CaMgSi (calcium magnesium silicide) (P6₃mc); DFT (PBEsol); electronic DOS in a window of about ±0.2 eV centered on the Fermi energy: 0.107 states/eV per atom; VRH shear modulus G: 39.54 GPa; Young's modulus E in the Hill approximation: 93.28 GPa; C11: 114.9 GPa; C12: 37.35 GPa; C13: 23.53 GPa
ZrNiCuAl (F4̄3m), ε_biax = +0.75% in the (001) plane; DFT (PBEsol); electronic DOS in a window of about ±0.2 eV centered on the Fermi energy: 0.450 states/eV per atom; Fermi-surface average of v_F: 3.719 10⁵ m/s; E_strain: 0.763 meV/atom; average in-plane normal stress (+ tensile, − compressive): 1.242 GPa
Nb₅Mo (Cmmm), ε = -3.6% along [010], all other strain components zero; r2SCAN meta-GGA; electronic DOS in a window of about ±0.2 eV centered on the Fermi energy: 1.135 states/eV per atom; E_strain: 15.43 meV/atom; axial stress under uniaxial loading (tensile positive): -8.311 GPa
LaZnGa (Ima2); HSE06 hybrid DFT; electronic DOS in a window of about ±0.2 eV centered on the Fermi energy: 0.348 states/eV per atom
W₂Mo₂Ru₃Pt (Cmm2); r2SCAN meta-GGA; electronic DOS in a window of about ±0.2 eV centered on the Fermi energy: 0.890 states/eV per atom
MnCo (Pmma), ε_biax = +0.5% in the (001) plane; optB88-vdW; electronic DOS in a window of about ±0.2 eV centered on the Fermi energy: 1.063 states/eV per atom; Fermi-surface average of v_F: 2.685 10⁵ m/s; E_strain: 0.915 meV/atom; average in-plane normal stress (+ tensile, − compressive): 2.870 GPa
Mg₄LaCd (P4/mmm); WC (remark: doubtful); electronic DOS in a window of about ±0.2 eV centered on the Fermi energy: 0.519 states/eV per atom
D022 VAl3 (I4/mmm); rVV10; electronic DOS in a window of about ±0.2 eV centered on the Fermi energy: 0.252 states/eV per atom; Fermi-surface average of v_F: 1.992 10⁵ m/s
CuPbF6 (R-3); r2SCAN meta-GGA; electronic DOS in a window of about ±0.2 eV centered on the Fermi energy: 0.345 states/eV per atom; spin polarisation in the vicinity of the Fermi level: -99.66 %; highest spin magnetic moment among all atomic sites: 0.867 μ_B
SrPt₂ (Fd3̄m); WC; electronic DOS in a window of about ±0.2 eV centered on the Fermi energy: 0.690 states/eV per atom
MoNb (Fd3̄m), lattice parameters set to TaNb values; HSEsol; electronic DOS in a window of about ±0.2 eV centered on the Fermi energy: 0.666 states/eV per atom
AuZnIn₂ (P6₃/mmc); DFT-LDA; electronic DOS in a window of about ±0.2 eV centered on the Fermi energy: 0.353 states/eV per atom
IrAg₂Cu₃ (P2/m); DFT (PBEsol); electronic DOS in a window of about ±0.2 eV centered on the Fermi energy: 0.599 states/eV per atom; VRH shear modulus G: 51.37 GPa; Young's modulus E in the Hill approximation: 140.4 GPa; Poisson's ratio ν_H in the Hill approximation: 0.366; aggregate compressional wave velocity V_P: 4.466 km/s; polycrystalline shear wave velocity: 2.050 km/s
Cu3Au-type Mn₃Ge; HISS; electronic DOS in a window of about ±0.2 eV centered on the Fermi energy: 0.433 states/eV per atom; spin polarisation in the vicinity of the Fermi level: -48.53 %; highest spin magnetic moment among all atomic sites: 4.542 μ_B [experimental value: ordered moment = 0.87 μB (powder, for Mn, saturation magnetisation per Mn)]
Ti4N5 (I4/m); AM05; electronic DOS in a window of about ±0.2 eV centered on the Fermi energy: 0.231 states/eV per atom
H2Hg2O3 (P-3m1); r2SCAN meta-GGA; electronic DOS in a window of about ±0.2 eV centered on the Fermi energy: 0.198 states/eV per atom